Calculated properties

We ran r2SCAN meta-GGA on a neutral Ni vacancy in CoNiSi4 (P-1) (36-atom cell, from the pure elements) (remark: doubtful: it includes the strain energy of another functional's geometry) and found that its E_f is 2.70 eV. We ran optB88-vdW on a two-dimensional structure of rhombohedral WS2 (4 monolayers) and found that its cleavage energy is 0.46 J/m2. We ran PBE+D3(BJ) on a two-dimensional structure of monoclinic Pb3SnO4 (Pm) (2 monolayers) (remark: doubtful) and found that its EA is 3.31 eV. When Zn4SSeTe2 (Cm) is calculated with Stillinger-Weber (force field) (remark: without LO-TO splitting), the highest Γ-point phonon frequency is 417 cm⁻¹. We ran B3PW91 on monoclinic Sn2Ge2Se3Te (Pm) and found that its calculated bandgap energy is 1.43 eV. When a (11-20) slab of rhombohedral SnGeTe2 (R3m) (6.4 Å thick film) is calculated with DFT (PBEsol), the mean NN distance is 2.761 angstrom, the film thickness measured between the outermost atomic centers is 4.367 angstrom and the shortest interatomic distance d_min is 2.560 angstrom. We ran DFT (PBEsol) on rhombohedral TaV2B6 (R-3m) and found that its atomic volume is 8.2 Å^3/atom. We ran r2SCAN meta-GGA on a (11-20) slab of rhombohedral FeCoSi4 (R-3m) (7.6 Å thick film) (remark: doubtful) and found that its calculated bandgap energy is 0.00 eV. We ran DFT (PBEsol) on cubic MgZn3O4 (Pm-3m) and found that its lattice parameter a is 4.254 angstrom. When the (110) surface of Ru (Fm-3m) (8.0 Å film) is calculated with DFT (PBEsol), the near-Fermi-level density of states (DOS, window half-width ≈ 0.2 eV) is 1.199 states/eV per atom. We ran DFT (PBE) on a (0 0 1) slab of orthorhombic perovskite LaInO3 (5.8 Å thick film) and found that its surface energy σ is 0.90 J/m2. When a sheet of NbTaO4 (Cm) (2 layers) is calculated with DFT-LDA, the vacuum work function is 7.30 eV. When monoclinic Ge2Sb2Te5 (Cm) is calculated with DFT (PBEsol), the mean interatomic distance between antimony and its 6 nearest neighbouring atoms is 3.037 angstrom. We ran r2SCAN meta-GGA on Zn substituting for In in ScInSi2O7 (C2) (1 in 4) and found that its total magnetic moment per cell is 1 μB and its max. atomic spin moment m_s is 0.126 μB. When a (10-10) film of GaN (about 14 Å thick, with B for the outermost Ga) is calculated with HSE06@PBE, the EA is 3.52 eV. In the lab, bulk BP (F-43m) shows a band gap of 2.0 eV (300 K). We ran HSE06@PBE on the (110) surface of zinc-blende BP (F-43m) (11.2 Å film) and found that its calculated bandgap energy is 1.00 eV.